Crystal & Symmetry & Case & measured & Method & Remark & Ionization potential [eV] \\
\hline
SnSi$_2$Ge$_3$ (11$\bar{2}$0) surface & P3m1 & 8.1 Å layer with hydrogen surface passivation & - & rev-vdW-DF2 & - & 4.67 \\
wurtzite SiGe (10$\bar{1}$0) surface & P6$_3$mc & 6.8 Å layer with hydrogen surface passivation & - & DFT-PBEsol & - & 4.51 \\
HfO2 & - & (101) film, about 9 Å thick, with S for the outermost O & - & DFT-PBE & - & 7.30 \\
Sc$_4$InN$_5$ (001) surface & I4/m & film thickness 9.1 Å & - & DFT (LDA) & - & 4.30 \\
alpha-SnSe & - & atomically thin sheet, 1-layer slab & SnSe (orthorhombic (GeS-type, Pnma)): ionisation energy 4.92 eV ((100) face, XPS secondary cut-off) & rev-vdW-DF2 & - & 4.49 \\
Cd$_2$Zn$_3$Se$_4$Te (100) surface & Imm2 & film thickness 8.5 Å & - & DFT (LDA) & - & 5.62 \\
HfTiO$_4$ (010) surface & P2$_1$/m & film thickness 7.3 Å & - & DFT-PBE & - & 7.37 \\
Ga$_2$NAs (11$\bar{2}$0) surface & R3m & film thickness 5.4 Å & - & PBEsol+D3 & - & 4.92 \\
GaAlNAs & P3m1 & (11-20) surface, 7.0 Å film & - & DFT-PBEsol & - & 4.91 \\
GaP & - & slab model of the (110) surface, approximately 10 Å thick, with As on the outermost P sites & - & PBE0@PBE & - & 5.75 \\
alpha-MgCl$_2$ & R$\bar{3}$m & atomically thin sheet, 1-layer slab & - & PBE+D3 & - & 8.27 \\
LiH & Fm-3m & (001) surface, 22.1 Å film & - & DFT-PBE & - & 4.10 \\
BiSbSe$_2$Te & C2/m & atomically thin sheet, 2-layer & - & PBE0@PBE & - & 5.75 \\
rhombohedral As & - & atomically thin sheet, 1-layer slab & - & DFT (LDA) & - & 5.40 \\
rock-salt RbF & Fm-3m & (001) surface, 17.2 Å film & - & DFT-PBE & - & 5.67 \\
hexagonal La2O3 & P-3m1 & (11-20) surface, 3.9 Å film & - & DFT-PBE & - & 4.03 \\
Sc$_2$O$_3$ (11$\bar{2}$0) surface & R$\bar{3}$ & film thickness 8.1 Å & - & DFT-PBE & - & 6.20 \\
InSb & Pa-3 & (001) surface, 7.9 Å film & InSb (F-43m): ionisation energy 4.8 eV (photoemission threshold) & DFT-r2SCAN & - & 4.71 \\
InGaAlAs$_3$ (11$\bar{2}$0) surface & P3m1 & film thickness 4.1 Å & - & PBE+D3(BJ) & - & 5.29 \\
Be$_3$ZnS$_2$Se$_2$ (11$\bar{2}$0) surface & R3m & film thickness 5.4 Å & - & DFT-HSE06 & - & 6.69 \\
GaAlNP (010) surface & Cm & film thickness 3.5 Å & - & PBE+D3 & - & 5.79 \\
ferroelectric LiNbO$_3$ (11$\bar{2}$0) surface & R3c & film thickness 5.2 Å & - & DFT-PBE & - & 6.34 \\
Mg$_2$SnO$_4$ (100) surface & Pbam & film thickness 10.4 Å & - & PBE+D3 & - & 6.53 \\
Ge (110) surface & - & 4.0 Å layer with hydrogen surface passivation & - & DFT-PBEsol & - & 4.89 \\
Hf$_2$ZrS$_3$Se$_3$ & Cm & atomically thin sheet, 1-layer slab & - & HSE06@PBE & - & 6.23 \\
Si$_4$H & - & atomically thin sheet, Br substituted for the outermost H atoms & - & DFT-HSE06 & - & 5.61 \\
α-PtO2 & P-3m1 & sheet, 1 layer & - & PBE0@PBE & - & 8.60 \\
CdZn$_2$S$_3$ (100) surface & I$\bar{4}$m2 & film thickness 7.9 Å & - & HSE06@PBE & - & 6.71 \\
BiSbS$_3$ & - & atomically thin sheet & - & PBE+D3(BJ) & doubtful & 5.69 \\
In$_3$AlGaAs$_5$ (010) surface & Cm & film thickness 8.4 Å & - & DFT-PBEsol & - & 5.03 \\
InGaNAs (11$\bar{2}$0) surface & P3m1 & film thickness 3.7 Å & - & DFT (LDA) & - & 5.24 \\
La2O2Bi2Se3S & - & sheet & - & DFT-r2SCAN & doubtful & 5.26 \\